{"compound": "Pd4CuAl3", "space_group": "Im-3m", "method": "PBEsol", "volume [Å³ per atom]": 13.8}
{"compound": "Th4Sb3", "space_group": "I-43d", "method": "r2SCAN", "volume [Å³ per atom]": 30.9}
{"compound": "KLi2NbS4", "space_group": "I-42m", "method": "r2SCAN", "volume [Å³ per atom]": 23.8}
{"compound": "BaCa2Cu6Zn9", "space_group": "P6/mmm", "method": "r2SCAN", "volume [Å³ per atom]": 16.9}
{"compound": "Cs3GaTe3", "space_group": "P6_3/m", "method": "r2SCAN", "volume [Å³ per atom]": 56.3}
{"compound": "scandium(III) sulfide", "space_group": "Fddd", "method": "HSE06", "volume [Å³ per atom]": 21.3}
{"compound": "Na5SnSb4", "space_group": "P4/m", "method": "PBE", "volume [Å³ per atom]": 26.4}
{"compound": "NaCu6Se4", "space_group": "R-3m", "method": "r2SCAN+rVV10", "volume [Å³ per atom]": 17.3}
{"compound": "Th2TlSb", "space_group": "R-3m", "method": "LDA", "volume [Å³ per atom]": 30.9}
{"compound": "KCO2(NO3)", "space_group": "Cm", "method": "r2SCAN", "volume [Å³ per atom]": 15.6}
{"compound": "RbMgAlF6", "space_group": "Imma", "method": "r2SCAN", "volume [Å³ per atom]": 13.7}
{"compound": "La2CuTe4", "space_group": "P2_1/m", "method": "r2SCAN+rVV10", "volume [Å³ per atom]": 30.5}
{"compound": "Ca3Cd2N", "space_group": "P-3m1", "method": "r2SCAN", "volume [Å³ per atom]": 25.2}
{"compound": "Ti2AlB2", "space_group": "R-3m", "method": "r2SCAN+rVV10", "volume [Å³ per atom]": 12.0}
{"compound": "Rb3BiO4", "space_group": "Pmn2_1", "method": "r2SCAN+rVV10", "volume [Å³ per atom]": 22.8}
{"compound": "Pb2TeO5", "space_group": "C2/c", "method": "r2SCAN", "volume [Å³ per atom]": 14.8, "experimental value": "volume = 14.66 Å³/atom (diffraction)"}